First-principles data

compound & space group & case & method & remark & result & experiment \\
\hline
Zn2SnSiP4 & I-4 & Cu on Zn's site & the study of a defect (r2SCAN, against HSE06's band edges) & - & defect's formation energy in mid-gap, under the growth that favours it 0.20 eV; defect's formation energy in mid-gap on its cheapest site, under the growth that favours it 0.20 eV & - \\
CeRbTe$_2$ & R$\bar{3}$m & - & r2SCAN & - & magnetic moment 0.00 μB/atom & - \\
AlCo$_2$Si$_2$ & P$\bar{3}$m1 & neutral Co-site vacancy & r2SCAN & - & change of the net moment by a vacancy 0.00 μB & - \\
VBi$_3$O$_7$ & P$\bar{1}$ & - & r2SCAN & - & computed least direct gap 2.94 eV & - \\
MgTiGa2 & P4/mmm & (103) surface & r2SCAN & - & surface energy 1.08 J/m2 & - \\
RuSn$_7$Ba$_{24}$O$_{40}$ & C2 & - & r2SCAN & the magnetic order is undecided & magnetic moment 0.03 μB/atom & - \\
PtTiSi & Pnma & - & r2SCAN & - & bulk modulus 204 GPa & - \\
FeLaSrO$_4$ & I4mm & - & r2SCAN+U & - & formation energy -2.92 eV/atom & - \\
low-temperature Cu$_7$PS$_6$ & - & - & HSE06 & - & computed band gap 2.08 eV & - \\
Ti3Tc2Zn & P-3m1 & - & r2SCAN+rVV10 & - & density 7.60 g/cm³; energy above competing phases 6 meV/atom; cohesive energy 5.44 eV/atom; states at Fermi level 0.65 per eV per atom & - \\
CdSiN$_2$ & I$\bar{4}$2d & - & r2SCAN+rVV10 & - & shear modulus 96 GPa; Young's modulus 247 GPa & - \\
Bi$_2$K$_3$ & C2/c & (010) surface plane & r2SCAN+rVV10 & - & work function 2.12 eV & - \\
BeHg$_3$Te$_4$ & P$\bar{4}$3m & interstitial N atom & r2SCAN+rVV10 & - & binding energy of one added N atom -2.45 eV; volume that one added N atom takes up 11.8 Å³; change of the cell's net moment with one N atom added 1 μB & - \\
Sm2GeO2(BO3)2 & C2/c & (100) surface & r2SCAN & 4f levels left out & ionization potential 7.32 eV & - \\
Sr2Hf3O8 & C2/m & interstitial As & r2SCAN, against HSE06's band edges & - & defect's donor level, below the conduction-band bottom 2.31 eV; defect's acceptor level, above the valence-band top 3.64 eV; defect's deepest level, from the nearer band edge 2.85 eV & - \\
AlMg$_2$CuSe$_4$ & I$\bar{4}$2m & - & the study of doping limits (r2SCAN, against HSE06's band edges) & - & n-type doping limit below the conduction-band bottom 1.01 eV; p-type doping limit above the valence-band top 0.67 eV; lower doping limit 0.67 eV & - \\
La$_2$OSe$_2$ & P2$_1$/c & (100) surface plane & G₀W₀@r2SCAN, with the vacuum from r2SCAN & about 0.5 eV more on a face of like energy; a learned potential puts a cut that couldn't be used 0.08 J/m² lower & ionisation energy by G0W0 5.84 eV; electron affinity by G0W0 2.23 eV & - \\
AgSbTe & C2/m & (100) surface plane & the study of adsorption in HSE06 (starting from r2SCAN+rVV10's structures) & - & adsorption energy of H by HSE06 0.79 eV; adsorption energy of Cl by HSE06 0.18 eV; adsorption energy of H less that of Cl by HSE06 0.61 eV & - \\
Al$_2$MnSi & P6$_3$/mmc & (11$\bar{2}$0) surface plane & r2SCAN & - & surface energy 1.35 J/m2 & - \\
ZrSe2 & P-3m1 & - & vdW-DF-cx & - & formation energy -1.36 eV/atom & - \\
LaSc15W16N48 & R3 & - & r2SCANh & - & computed band gap with spin-orbit coupling 2.22 eV; density 7.92 g/cm³; energy above competing phases 71 meV/atom & - \\
MoZnSr$_2$O$_6$ & P2$_1$/c & (010) surface plane & r2SCAN & - & ionization potential 6.08 eV & - \\
GaMnV$_6$ & Pm$\bar{3}$ & (111) surface plane & r2SCAN & - & surface energy 2.81 J/m2 & - \\
CaGd2Te4 & P2/m & - & r2SCAN+rVV10 & - & bulk modulus 36 GPa & - \\
Pr7P5Te & Cmcm & - & r2SCAN & - & shear modulus 37 GPa; Young's modulus 93 GPa & - \\
CsTmSiS4 & P212121 & (011) surface & r2SCAN & - & surface energy 0.28 J/m2 & - \\
Rh$_8$Ru & I4/mmm & isolated Cu solute atom & r2SCAN & - & heat of solution of Cu 0.37 eV; heat of solution of Cu at saturation 0.37 eV; change of volume by one atom of Cu -1.4 Å³; excess of the heat at saturation over that from the element 0.00 eV & - \\
GaAgTeS & Cc & - & r2SCAN+rVV10 & - & shear modulus 18 GPa; Young's modulus 49 GPa & - \\
Sn$_2$BeMgAs$_4$ & I$\bar{4}$ & (102) surface plane & r2SCAN+rVV10 & - & surface energy 0.86 J/m2 & - \\
HoGa3 & P63/mmc & - & r2SCAN & 4f moments left out & magnetic moment 0.00 μB/atom & - \\
cubic SrTiO3 & Pm-3m & - & r2SCAN+U & - & shear modulus 122 GPa; Young's modulus 301 GPa & shear modulus 116.8 GPa, Young's modulus 285 GPa \\
Cd4Te3Se & I-42m & (102) surface & r2SCAN+rVV10 & - & surface energy 0.39 J/m2 & - \\